r²SCAN gives Ni2Al (space group No. 140) (at p = 8 GPa) a cell volume per atom of 11.4 Å³ per atom.

MS1 gives SrCa2LaNi (space group No. 123) (biaxially strained by -1.5% in the (100) plane) a cell volume per atom of 36.2 Å³ per atom.

HISS gives rutile SnO2 (space group P42/mnm) a cell volume per atom of 11.8 Å³ per atom. Measurements on it find a volume of 11.97 Å³/atom (diffraction).

HSE06+D3 gives As2Se3 (space group R-3m) (+2.4% biaxial strain in the (0001) plane) a cell volume per atom of 23.3 Å³ per atom. Experimentally, unstrained As2Se3 (P21/c) has a volume of 25.93 Å³/atom (diffraction).

vdW-DF2 gives RbLi2O3 (space group No. 44) a cell volume per atom of 15.0 Å³ per atom.

r²SCAN gives PtAgCu3 (space group Cm) a cell volume per atom of 13.6 Å³ per atom.

PBEsol predicts that BaMgAu2Zn2 (space group No. 164) has a cell volume per atom of 21.9 Å³ per atom.

r2SCAN-L predicts that BaSrFe4P2As2 (space group Amm2) has a cell volume per atom of 18.1 Å³ per atom.

SevenNet-0 (machine-learned potential) predicts that Ca4As2BrI (space group R-3m) has a cell volume per atom of 30.3 Å³ per atom.

LDA predicts that SrIn5 (space group No. 191) has a cell volume per atom of 25.9 Å³ per atom.

TPSS gives WSi (space group No. 129) a cell volume per atom of 13.9 Å³ per atom.

r²SCAN gives ordered In0.75Ga0.25P0.75Sb0.25 (space group No. 160) a cell volume per atom of 26.5 Å³ per atom.

r²SCAN gives Heusler MnRh2Sn a cell volume per atom of 15.3 Å³ per atom. In the lab, it shows a volume of 15.27 Å³/atom (diffraction).

r2SCAN+D3(BJ) predicts that Sr2PtH4 (space group No. 139) (biaxially strained by +1% in the (001) plane) has a cell volume per atom of 14.5 Å³ per atom.

r²SCAN predicts that V3Mo2Rh (space group No. 123) has a cell volume per atom of 14.1 Å³ per atom.

GFN1-xTB (tight binding) gives In2Al2P3As (space group P-4m2) (-1.5% uniaxial strain along [110]) a cell volume per atom of 23.9 Å³ per atom.